DFT results

Formula; Space group; System; lab value; Functional; Cell volume per atom [Å3/atom]
TaBi2NaO6; R3; -1.5% isotropic strain within the (10-10) plane; -; SevenNet-l3i5 (machine-learned potential); 15
In5As2Sb3; Imm2; -; -; PET-OMat-S (machine-learned potential); 34
AgLi3Y2Ba2; I4mm; -; -; DFT (PBEsol); 30
Rb4TlBr5; I4; -; -; HSE12s; 41
AgAuTi4; Cmmm; -; -; r2SCAN meta-GGA; 17
BiCu2Ca2As; P-6m2; -; -; r2SCAN meta-GGA; 22
CsInBr2; R-3m; +0.75% biaxial strain in the (0001) plane; -; mBEEF; 45
La2SrTe2F4; I4/mmm; -; -; optPBE-vdW; 22
In4N3P; I-42m; -; -; DFT (PBEsol); 18
Pb3Sn3SeS5; Cm; -1.5% biaxial strain in the (100) plane; -; HSE06 hybrid DFT; 27
GaAgBr4; C2; -; -; HSE06 hybrid DFT; 36
TaNaO2; P63/mmc; -; -; DFT-LDA; 11
Sr4S3Se; P4/mmm; under an applied pressure of 0.5 GPa; -; MACE-MPA-0+D3(BJ) (machine-learned potential); 27
ZrCo2Ge2; I4/mmm; -; -; r²SCAN+rVV10; 14
PtNO2F6; Cmmm; at 1.5 GPa; -; rVV10; 12
Sc2TeSe3; P1; -; -; DFT (PBEsol); 25
ScLiK2I2Br4; I4/m; -; -; DFT (PBEsol); 31
Ag2P; Fm-3m; -; -; PET-MAD-S 1.6 (machine-learned potential); 19
ZnPdYLa; Amm2; -; -; optB88-vdW; 25
Ti4AlSn; C2/m; -; -; DFT-LDA; 17
AuBaGe; P-6m2; -; -; DFT (PBEsol); 27
K2TeBr6; I4/m; -; K2TeBr6 (Fm-3m): volume = 34.47 Å³/atom (diffraction); HSE06 hybrid DFT; 36
In2CdTe4; I4/m; -; In2CdTe4 (I-4): volume = 34.10 Å³/atom (diffraction); r2SCAN meta-GGA; 37
Mg3ZnSeTe2S; Pm; -; -; DFT (PBEsol); 27
HfNb3Zn4; I4/mmm; -; -; r2SCAN meta-GGA; 16
Pb3Sn2S3Se2; R3m; -; -; DFT (PBEsol); 26
Ag2Mg2Ba; I4/mmm; -; -; DFT (PBEsol); 26
h-BN-type MgO; -; +0.75% isotropic strain within the (11-20) plane; unstrained MgO (Fm-3m): volume = 9.35 Å³/atom (300 K, diffraction); r2SCAN meta-GGA; 11
wurtzite CdS; P63mc; -0.75% uniaxial strain along [1-100]; unstrained CdS (P63mc): volume = 25.12 Å³/atom (diffraction); DFT-LDA; 24
V4C2SSe; P-6m2; -; -; HSE06 hybrid DFT; 12
La2PtSe; R-3m; -; -; HSE06 hybrid DFT; 29
InZrHf2; P4/mmm; -; -; DFT (PBEsol); 22